Calculated properties

[PBEsol] SnGe₃Si₂N₈ [C2, no. 5], neutral Ge_Si, 28-atom cell, μi = μi(pure element): E_f = 2.46 eV
[r²SCAN] HfTa₂C₃(001) slab [I4/mmm, no. 139], d_slab = 20.2 Å: surface energy σ = 1.73 J/m2
[MACE-MPA-0 (machine-learned potential)] MoSi2-type Zr2Pd [I4/mmm]: V/N = 20.0 Å3/atom; vs experiment: volume = 19.87 Å³/atom (diffraction)
[RPBE] MnP-type platinum silicide(100) slab, d_slab = 11.3 Å: density of states within about 0.2 eV of the Fermi energy = 0.290 states/eV per atom
[SevenNet-0 (machine-learned potential)] Bi₂O₂Se (bismuth oxyselenide) [I4/mmm, no. 139], (101) surface plane, d_slab = 3.7 Å: surface energy σ = 0.33 J/m2
[PBEsol] InAlNSb [P3m1]: V/N = 21.2 Å3/atom
[PBEsol] SnSiC₂ [P3m1, no. 156], Bi_Sn (site 3 of 3), 16.7% Bi doping: total magnetization of the cell = 0.997 Bohr magnetons, largest local magnetic moment (spin contribution) = 0.365 Bohr magnetons
[HSE06] MoSeTe [Cm]: computed band gap = 0.98 eV
[PBE] ScRuP [P6̄2m, no. 189], neutral V_P (next to 3 Ru and 6 Sc), 27-site supercell: average nearest-neighbor outward relaxation at the defect site = 0.001 Å, largest displacement of a host atom = 0.192 Å
[PBE] GaP (gallium phosphide), (110) surface plane, d_slab = 7.8 Å: electron affinity = 4.08 eV; vs experiment: electron affinity = 3.45 eV (single crystal, (110) face, cleaved surface, approximate preliminary value, photoemission)
[PBE] Sn₃Ge [Cc, no. 9]: computed band gap = 0.00 eV
[PBE0@PBE] MgZnO₂(010) slab [Cm, no. 8], d_slab = 6.5 Å: E_vac − E_VBM = 7.58 eV
[PBE0] ReSTe [I4̄m2, no. 119], neutral V_Te, 24-site supercell (remark: doubtful): total magnetization of the cell = 0.500 Bohr magnetons, largest local magnetic moment (spin contribution) = 0.406 Bohr magnetons
[HSE06+D4] γ-GaSe [R3m], sheet, 3 layers: computed band gap = 2.06 eV; vs experiment: GaSe (R3m): band gap = 2.3 eV (film, doped, 3 layers, 77 K, Scanning tunnelling spectroscopy)
[HSE06@PBE] SrZnPF, slab cut parallel to the (100) plane, thickness of about 8 Å, with substitution of the outermost Zn by Cd: E_vac − E_VBM = 4.00 eV
[PET-MAD-S 1.6+D3(BJ) (machine-learned potential)] In2GaAl2Sb5 [Imm2]: minimum optical phonon frequency ω_min at the Γ point (imaginary modes negative) = 39.18 cm⁻¹
[r²SCAN] pyrite-type platinum diphosphide(001) slab, d_slab = 5.7 Å: surface energy σ = 1.33 J/m2
[PBEsol] GaS (gallium(II) sulfide), neutral V_S in a sheet, 36-site supercell: electron affinity = 4.76 eV
[PBEsol] WTa [Ama2, no. 40]: formation energy per atom = 0.09 eV atom⁻¹
[PET-OMat-S (machine-learned potential)] Al₄TaNb₃O₁₆ [Immm, no. 71], neutral V_Al (site 2 of 2), 24-atom cell, μi = μi(pure element): E_f = 11.54 eV
[AM05] In₃AsP₂ [Cc, no. 9]: mh* (harmonic average over directions) = 0.079 m_e
[PET-OMAD-S (machine-learned potential)] In₆Te₂SSe₃, two-dimensional structure (remark: doubtful: the cell and its end members may not have kept one structure): mixing enthalpy ΔH_mix with respect to In₂TeSe and In₂SSe in the same 2D structure = -7.073 meV/atom
[LDA] In2AlP3 [Cc], (010) surface, 7.0 Å film: electron affinity = 4.05 eV
[PBE] InGaAl₂N₄ [Pm, no. 6], Ge_Ga, site fraction 1/4 (remark: doubtful: it includes the strain energy of another functional's geometry): substitutional energy = 1.56 eV
[r2SCAN+SOC] CaCdZn₄Ge₂ [R3̄m, no. 166]: density of states within about 0.4 eV of the Fermi energy = 0.300 states/eV per atom
[MACE-MPA-0 (machine-learned potential)] NaLiTi2O4 [C2/m], (010) surface, 4.4 Å film: surface energy σ = 1.20 J/m2
[PBE] Sr₂CuO₄ [I4/mmm, no. 139] (remark: doubtful: it includes the strain energy of another functional's geometry): formation energy per atom = -1.75 eV atom⁻¹
[r²SCAN] C (carbon) [Fd3̄m, no. 227], (111) surface plane, H-passivated thin film, t = 12.3 Å: E_vac − E_VBM = 3.58 eV
[PBEsol] CaCdO2 [P4/mmm]: unit cell dimension a = 3.352 Å, c-axis lattice parameter = 4.728 Å
[r2SCAN+rVV10] NaMoSO [R3m], (11-20) surface, 4.6 Å film (remark: doubtful: it includes the strain energy of another functional's geometry): surface energy σ = 0.60 J/m2
[Stillinger-Weber (force field)] ZnCd3TeSe3 [R3m]: bulk modulus B0 = 55 GPa
[PBE] 4H-zinc sulfide(112̄0) slab, d_slab = 3.8 Å: E_vac − E_VBM = 6.21 eV; vs experiment: ZnS (phase not stated): ionisation energy = 7.5 eV (photothreshold)